When ordered Sn0.25Si0.25Ge0.5 [#160] is calculated with DFT-PBE, the length of lattice vector a is 4.176 Å, the lattice parameter c is 20.53 Å, the theoretical density is 4.693 g/cc, the average nearest-neighbour interatomic distance is 2.494 Å, the distance from silicon to the closest atom in its first coordination shell is 2.421 Å and the distance from Si to its farthest first-shell neighbor is 2.521 Å.
We ran DFT-PBE on ordered Ge0.5Si0.5O2 [#18] and found that its length of lattice vector a is 4.245 Å, its b is 4.697 Å, its lattice parameter c is 5.265 Å, its theoretical density is 5.212 g/cc, its average nearest-neighbour interatomic distance is 1.828 Å and its distance from silicon to the closest atom in its first coordination shell is 1.802 Å.
We ran DFT (LDA) on Hg2MgSTe2 [Imm2] and found that its mean atomic volume is 29.4 Å3/atom.
We ran r2SCAN+rVV10 on ordered Sn0.5Si0.5O2 [#109] (-2.4% biaxial strain in the (001) plane) and found that its hole eff. mass (directional harmonic avg.) is 1.313 mₑ.
When ordered MoS1.5Se0.5 [#156] (+3% biaxial strain in the (0001) plane) is calculated with WC (remark: doubtful: the gap is so narrow that the bands may be inverted), the CBM effective mass is 0.58 mₑ.
We ran HSEsol on a two-dimensional crystal of SnMgO2 (tin magnesium oxide) (-1.5% uniaxial strain along a shortest lattice vector) and found that its calculated smallest direct gap is 3.920 eV.
We ran revPBE on FeCl2 [C2/m] (on the lattice of MnCl2) and found that its maximum local spin moment is 3.536 Bohr magnetons. Experimentally, unstrained FeCl2 (hexagonal, R-3m) has an ordered moment of 4.4 μB (for Fe, neutron diffraction).
When bronze-phase titanium dioxide (+2.4% biaxial strain in the (001) plane) is calculated with Buckingham (force field), the mean atomic volume is 12.4 Å3/atom. Experiment gives unstrained TiO2 (P42/mnm) a volume of 10.39 Å³/atom (300 K, diffraction).
When barium iron niobate (Ba2FeNbO6) [#123] is calculated with DFT-PBE, the mean atomic volume is 13.8 Å3/atom.
We ran MACE-MPA-0 (machine-learned potential) on ordered Hf0.5Ti0.5O2 [#31] (-1.2% biaxial strain in the (010) plane) and found that its mean atomic volume is 19.0 Å3/atom.
When zinc silicon nitride (ZnSiN2) [#160] is calculated with DFT-PBE, the CBM effective mass is 0.20 mₑ.
When La2YAl3O9 (lanthanum yttrium aluminum oxide) [#65] (+0.8% biaxial strain in the (001) plane) is calculated with SevenNet-0 (machine-learned potential), the mean atomic volume is 10.9 Å3/atom.
We ran DFT-PBE on a two-dimensional crystal of ZrSn2S6 (zirconium tin sulfide) (-0.5% biaxial strain in its plane) and found that its strain energy is 0.650 meV/atom and its mean in-plane 2D stress (positive = tensile) is -0.422 N/m.
When NaNbS2 [P63/mmc] (-1.2% biaxial strain in the (10-10) plane) is calculated with AM05, the calculated Eg is 0.63 eV.
When Mn3PtNi8 intermetallic [#123] (+1.2% biaxial strain in the (001) plane) is calculated with DFT-PBE, the total magnetic moment per atom is 1.23 Bohr magnetons per atom.
When Ta5TiC6 (tantalum titanium carbide) [#12] (+2.4% biaxial strain in the (001) plane) is calculated with DFT (LDA), the electronic DOS in a window of about ±0.4 eV centered on the Fermi energy is 0.317 states/eV per atom.